Calculated properties

* Sr3Cr2O8 (No. 5): r²SCAN+U magnetic moment 0.15 μB per atom [measured: Sr3Cr2O8 (monoclinic, orbitally ordered, C2/c): saturation moment per atom 0.1515 μB (single crystal, in a saturating field, 1.5 K, pulsed high-field magnetisation)]
* NbCrP (Pnma): r²SCAN magnetic moment 0.62 μB per atom
* SrCo(CO3)2 (No. 2): r²SCAN+U magnetic moment 0.00 μB per atom
* TlIn2CrBr6 (P21/c): r²SCAN+U+rVV10 magnetic moment 0.30 μB per atom
* Ba3Mn2PuO9 (No. 164): r²SCAN+U magnetic moment 0.67 μB per atom
* Na2MgPaS4 (No. 10): r²SCAN magnetic moment 0.00 μB per atom
* GaCrF4 (No. 15): r²SCAN+U magnetic moment 0.00 μB per atom
* NpTe2I2 (No. 12): r²SCAN+rVV10 magnetic moment 0.00 μB per atom
* K4Os2O9 (C2): r²SCAN magnetic moment 0.00 μB per atom
* CrUF6 (No. 12): r²SCAN+U magnetic moment 0.75 μB per atom
* Na3Bi2PuS6 (C2/m): r²SCAN magnetic moment 0.00 μB per atom
* Fe5Ge2 (No. 185): r²SCAN magnetic moment 1.83 μB per atom